formula; symmetry; case; lab value; theory; remark; result
NaCl-type strontium monosulfide; -; -; zone-centre TO phonon = 185 cm⁻¹; PBE; without LO-TO splitting; ω_max(Γ) 172 cm⁻¹
YAg; Pm-3m, No. 221; -; formation enthalpy = -53.6 kJ/mol; LAK; -; E_form -0.18 eV per atom
anti-ReO3 tricopper nitride; -; using the r²SCAN-relaxed structure; Cu3N (Pm-3m): smallest direct gap = 2.21 eV (film, deposited in pure N2 at 3.5 Pa, Tauc plot); HSE06; -; theoretical minimum vertical gap between the valence and conduction bands 1.61 eV
Mn4Nb2O9; P-3c1; -; -; r2SCAN+D4; -; E_form -2.49 eV per atom
wolframite-type magnesium molybdate; -; -; MgMoO4 (C2/m): optical gap = 4.97 eV (the energy at which the edge's Urbach tails converge, from 100 to 500 K, by optical absorption, on a single crystal); HSEsol; -; theoretical minimum vertical gap between the valence and conduction bands 4.13 eV
perovskite KZnF3; Pm-3m; -; shear modulus = 39.2 GPa (Voigt average of measured elastic constants), Poisson's ratio = 0.289 (perovskite, 295 K, Hill average of measured single-crystal constants, ultrasonic pulse), C11 = 134.5 GPa, C12 = 52.7 GPa; vdW-DF-cx; -; "isotropic shear modulus 37.1 GPa; polycrystalline elastic modulus E 95.7 GPa; isotropic transverse contraction ratio 0.291; elastic constant C11 132 GPa; elastic constant C12 48.3 GPa; elastic constant C13 48.3 GPa"
Y5Pb3; P63/mcm, No. 193; -; -; r2SCAN0; -; volume 29.2 Å³ per atom
titanium aluminium carbide 312; P63/mmc, No. 194; -; -; OFR2; the same as without the splitting, since it is a metal in OFR2; top Γ-point phonon frequency ν_max with the long-range dipole-dipole (LO-TO) correction 667 cm⁻¹
L21 Pd2HfGa; -; -; -; r2SCAN0; -; cell parameter a 6.355 angstrom
MgCu2-type TmPt2; -; -; a = 7.556 Å (MgCu2 type (C15)); vdW-DF3-opt2; -; cell parameter a 7.587 angstrom
Ru2TiGe; Fm-3m, No. 225; -; -; r2SCANh; -; E_form -0.90 eV per atom
caesium tetrachloromercurate; Pnma, No. 62; -; -; optB86b-vdW; -; E_form -1.62 eV per atom